[an estimate of Ce³⁺'s light (r2SCAN+U ΔSCF and a learned potential's force constants, scaled to measurement)] barium thorium chloride (BaThCl6) (P-6): estimated energy of Ce³⁺'s 5d-4f emission = 3.98 eV
[an estimate of Ce³⁺'s light (r2SCAN+U ΔSCF and a learned potential's force constants, scaled to measurement)] Rb2KYF6 (P21/c): estimated energy of Ce³⁺'s 5d-4f emission = 3.52 eV
[an estimate of Ce³⁺'s light (r2SCAN+U ΔSCF and a learned potential's force constants, scaled to measurement)] double perovskite Ba2LuSbO6: estimated energy of Ce³⁺'s 5d-4f emission = 3.00 eV
[an estimate of Ce³⁺'s light (r2SCAN+U ΔSCF and a learned potential's force constants, scaled to measurement)] LaOBr (P4/nmm): estimated energy of Ce³⁺'s 5d-4f emission = 3.20 eV
[an estimate of Ce³⁺'s light (r2SCAN+U ΔSCF and a learned potential's force constants, scaled to measurement)] yavapaiite-type BaGe(PO4)2 (C2/m): estimated energy of Ce³⁺'s 5d-4f emission = 4.03 eV
[an estimate of Ce³⁺'s light (PBEsol ΔSCF and a learned potential's force constants, scaled to measurement)] CaSc2O4 (Pnma): estimated energy of Ce³⁺'s 5d-4f emission = 2.13 eV
[an estimate of Ce³⁺'s light (PBEsol ΔSCF and a learned potential's force constants, scaled to measurement)] calcite-type SrCO3: estimated energy of Ce³⁺'s 5d-4f emission = 3.68 eV
[an estimate of Ce³⁺'s light (PBEsol ΔSCF and a learned potential's force constants, scaled to measurement)] strontium yttrium fluoride (SrYF5) (C2/c): estimated energy of Ce³⁺'s 5d-4f emission = 3.59 eV
[an estimate of Ce³⁺'s light (r2SCAN+U ΔSCF and a learned potential's force constants, scaled to measurement)] langasite-type La3Ga5HfO14: estimated energy of Ce³⁺'s 5d-4f emission = 3.23 eV
[an estimate of Ce³⁺'s light (r2SCAN+U ΔSCF and a learned potential's force constants, scaled to measurement)] H-type La2Si2O7 (P-1): estimated energy of Ce³⁺'s 5d-4f emission = 3.42 eV
[an estimate of Ce³⁺'s light (r2SCAN+U ΔSCF and a learned potential's force constants, scaled to measurement)] BaHI (P4/nmm): estimated energy of Ce³⁺'s 5d-4f emission = 2.63 eV
[an estimate of Ce³⁺'s light (r2SCAN+U ΔSCF and a learned potential's force constants, scaled to measurement)] Ba2Zn2(AsO4)2(TeO3) (P21/c): estimated energy of Ce³⁺'s 5d-4f emission = 3.73 eV